First-principles data

[r2SCAN+U] orthorhombic Y2AgNiO5 (Immm): calculated smallest valence-to-conduction band separation at the same k-point = 0.63 eV
[DFT-r2SCAN] monoclinic GeBAsO6 (Cc): calculated smallest valence-to-conduction band separation at the same k-point = 4.31 eV
[DFT-r2SCAN] BiSi2Se6 (P-1): calculated smallest valence-to-conduction band separation at the same k-point = 2.12 eV
[r2SCAN+rVV10] tetragonal Sn2MoO4 (P4_2/m): calculated smallest valence-to-conduction band separation at the same k-point = 0.49 eV
[DFT-HSE06] trigonal Li2Ba4Hf5Ta6O23 (P-3m1): calculated smallest valence-to-conduction band separation at the same k-point = 1.54 eV
[DFT-r2SCAN] trigonal RbNbO3 (P-31c): calculated smallest valence-to-conduction band separation at the same k-point = 4.10 eV
[r2SCAN+U] orthorhombic CaBiFeO4 (Pna2_1): calculated smallest valence-to-conduction band separation at the same k-point = 2.74 eV
[DFT-HSE06] trigonal SnReCl6 (P-3): calculated smallest valence-to-conduction band separation at the same k-point = 2.53 eV
[DFT-HSE06] orthorhombic NiPtS2 (Pmna): calculated smallest valence-to-conduction band separation at the same k-point = 1.89 eV, mass per unit volume = 7.64 g/cc, ΔE vs. competing phases = 80 meV/atom
[DFT-HSE06] tetragonal Be4As2S (I-4m2): calculated smallest valence-to-conduction band separation at the same k-point = 2.00 eV
[r2SCAN+U] rhombohedral Ti5O8 (R3): calculated smallest valence-to-conduction band separation at the same k-point = 0.76 eV
[DFT-HSE06] Mo2B2O9 (C2): calculated smallest valence-to-conduction band separation at the same k-point = 4.63 eV
[DFT-HSE06] Ni(SCN)2 (C2/m): calculated smallest valence-to-conduction band separation at the same k-point = 3.18 eV
[r2SCAN+rVV10] triclinic Zr(CO3)2 (P-1): calculated smallest valence-to-conduction band separation at the same k-point = 3.95 eV
[r2SCAN+U+rVV10] monoclinic Cr2SnO5 (Cc): calculated smallest valence-to-conduction band separation at the same k-point = 2.91 eV
[r2SCAN+rVV10] La2WO5(O2) (Pbca): calculated smallest valence-to-conduction band separation at the same k-point = 3.42 eV
[DFT-HSE06] CsClO4 (Pnma): calculated smallest valence-to-conduction band separation at the same k-point = 7.77 eV
[DFT-HSE06] cristobalite-type GeO2 (P4_12_12): calculated smallest valence-to-conduction band separation at the same k-point = 5.45 eV [experiment: GeO2 (rutile, P42/mnm): band gap 4.6 eV (single crystal, spectroscopic ellipsometry)]
[DFT-HSE06] Sr3Sc2O5Se (P4/mmm): calculated smallest valence-to-conduction band separation at the same k-point = 4.27 eV
[DFT-r2SCAN] orthorhombic Ba2Mg3O5 (Pmmn): calculated smallest valence-to-conduction band separation at the same k-point = 3.29 eV
[DFT-r2SCAN] monoclinic Mg3TiO5 (C2): calculated smallest valence-to-conduction band separation at the same k-point = 3.30 eV
[DFT-HSE06] triclinic Bi6RuO12 (P-1): calculated smallest valence-to-conduction band separation at the same k-point = 0.58 eV
[DFT-HSE06] CsPt2Al (I-42d): calculated smallest valence-to-conduction band separation at the same k-point = 0.67 eV, calculated band gap with SOC = 0.40 eV
[DFT-HSE06] tetragonal CuFeO2 (P4_2/mmc): calculated smallest valence-to-conduction band separation at the same k-point = 2.50 eV, mass per unit volume = 4.40 g/cc, ΔE vs. competing phases = 63 meV/atom [experiment: CuFeO2 (delafossite, R-3m): density 5.41 g/cm³ (natural mineral)]
[DFT-HSE06] monoclinic SrHo2Te4 (P2/m) (remark: 4f levels left out): calculated smallest valence-to-conduction band separation at the same k-point = 1.26 eV, calculated band gap with SOC = 0.98 eV
[DFT-r2SCAN] orthorhombic BaPdAl2O5 (Cmcm): calculated smallest valence-to-conduction band separation at the same k-point = 2.44 eV
[DFT-HSE06] triclinic BiOsO4 (P-1): calculated smallest valence-to-conduction band separation at the same k-point = 1.93 eV
[DFT-HSE06] monoclinic P8O17 (P2_1/m): calculated smallest valence-to-conduction band separation at the same k-point = 6.22 eV
[DFT-HSE06] CoScO3 perovskite: calculated smallest valence-to-conduction band separation at the same k-point = 3.42 eV
[DFT-HSE06] K9SrMo5TcO24 (P1): calculated smallest valence-to-conduction band separation at the same k-point = 4.11 eV, mass per unit volume = 2.85 g/cc, ΔE vs. competing phases = 12 meV/atom
[HSE06+D3] coulsonite (FeV2O4): calculated smallest valence-to-conduction band separation at the same k-point = 2.31 eV, mass per unit volume = 5.01 g/cc, ΔE vs. competing phases = -58 meV/atom [experiment: density 4.89 g/cm³ (spinel, X-ray density)]
[DFT-r2SCAN] orthorhombic ZrO2 (Pbcn): calculated smallest valence-to-conduction band separation at the same k-point = 4.85 eV [experiment: ZrO2 (monoclinic, P21/c): smallest direct gap 5.3 eV (electron energy loss spectroscopy)]